1. CrReO6 (#123), under 10 GPa pressure: DFT (PBE) cell length a 3.657 Å, c-axis length 7.288 Å, mass density 5.694 g/cm3, nearest-neighbor distance averaged over all atoms 1.825 Å, volume change -4.227 %
2. ordered GeS0.25Te0.75 (#6), under biaxial strain of +1.5% in the (001) plane: rev-vdW-DF2 cell length a 4.383 Å, cell length b 4.178 Å, c-axis length 11.93 Å, mass density 5.380 g/cm3, nearest-neighbor distance averaged over all atoms 2.717 Å, d_min(Ge–first shell) 2.490 Å
3. orthorhombic Sb2Se3, under biaxial strain of -0.75% in the (100) plane: r2SCAN+D3(BJ) cell length a 12.10 Å, cell length b 3.955 Å, c-axis length 11.45 Å, mass density 5.827 g/cm3, nearest-neighbor distance averaged over all atoms 2.649 Å, d_min(Sb–first shell) 2.603 Å; vs measured: Sb2Se3 (Pnma): a = 11.77, b = 3.962, c = 11.62 Å (diffraction, on the paper's own axes); unstrained Sb2Se3 (orthorhombic, Pnma): density 5.81 g/cm³ (298 K)
4. Ti2Ta3Nb3C4 (P3m1), -1% uniaxial strain along [0001]: r2SCAN meta-GGA cell length a 3.109 Å, c-axis length 19.57 Å, mass density 9.784 g/cm3, nearest-neighbor distance averaged over all atoms 2.176 Å, d_min(C–first shell) 2.155 Å, maximum first-shell C–neighbour separation r_max 2.192 Å
5. ordered Sn0.3Ge0.4Si0.3 (#160): DFT (PBEsol) cell length a 4.152 Å, c-axis length 50.84 Å, mass density 4.797 g/cm3, nearest-neighbor distance averaged over all atoms 2.500 Å, d_min(Si–first shell) 2.383 Å, maximum first-shell Si–neighbour separation r_max 2.594 Å
6. ZnSnAl4O8 (#12), under biaxial strain of -0.75% in the (001) plane: DFT (PBEsol) cell length a 10.01 Å, cell length b 5.974 Å, c-axis length 5.825 Å, mass density 4.743 g/cm3, nearest-neighbor distance averaged over all atoms 1.890 Å, d_min(Sn–first shell) 2.274 Å
7. Li2CdMn3O8 (#166), under biaxial strain of -1.5% in the (11-20) plane: DFT (PBE) cell length a 5.740 Å, c-axis length 16.32 Å, mass density 4.435 g/cm3, nearest-neighbor distance averaged over all atoms 1.912 Å, d_min(O–first shell) 1.856 Å, maximum first-shell O–neighbour separation r_max 1.955 Å
8. SrAl2TiO6 (#155), under 12 GPa pressure: DFT (PBEsol) cell length a 5.105 Å, c-axis length 12.54 Å, mass density 5.022 g/cm3, nearest-neighbor distance averaged over all atoms 1.890 Å, mean distance between the titanium site and the 3 closest atoms 1.901 Å